Within r2SCAN+rVV10, Zn8B12O25 (space group Amm2) is found to have a ΔHf of -2.30 eV per atom. Y9Hf10N20 (space group P-1) was studied in r²SCAN, where its ΔHf equals -1.96 eV per atom. Within r²SCAN, HgAl2SiO6 (space group C2) is found to have a ΔHf of -2.60 eV per atom. ordered Hf0.25Ti0.75N (space group P6_3/mmc) was studied in r²SCAN, where its ΔHf equals -1.90 eV per atom. Within r²SCAN, MnIr2Cu (space group P4/nmm) is found to have a ΔHf of -0.17 eV per atom. Sr3Lu2Si3O12 (space group Ia-3d) was studied in r²SCAN, where its ΔHf equals -3.42 eV per atom. Within r²SCAN, Ti8C7N (space group Fm-3m) is found to have a ΔHf of -1.12 eV per atom. LiYMgN2 (space group P3m1) was studied in r²SCAN, where its ΔHf equals -1.22 eV per atom. Within r2SCAN+rVV10, TlYTeSe (space group R-3m) is found to have a ΔHf of -1.42 eV per atom. Within r2SCAN+rVV10, KSe4S5 (space group P-1) is found to have a ΔHf of -0.19 eV per atom. Bi3SbS6 (space group P2_1/m) was studied in r2SCAN+D4, where its ΔHf equals -0.40 eV per atom. CsTiReN4 (space group R-3m) was studied in r2SCAN+rVV10, where its ΔHf equals -0.76 eV per atom. Within r²SCAN, gamma-CuTi-type TiAg is found to have a ΔHf of -0.03 eV per atom. In the lab, it shows a formation enthalpy of -3.199 kJ/mol (powder, direct synthesis calorimetry). hafnium oxide (space group Pbca) was studied in r²SCAN, where its ΔHf equals -3.80 eV per atom. Measurements on HfO2 (phase not stated) find a formation enthalpy of -273.6 kcal/mol, or -3.955 eV/atom (298.15 K, combustion calorimetry). FeCu (space group Cmme) was studied in r²SCAN, where its ΔHf equals 0.07 eV per atom. When FeCu (alloy, Fm-3m) is measured, the formation enthalpy is 25.99 kJ/mol (DSC heat of decomposition into Fe and Cu). Within r²SCAN, Mg3Ir8Ge4 (space group Pm-3m) is found to have a ΔHf of -0.33 eV per atom.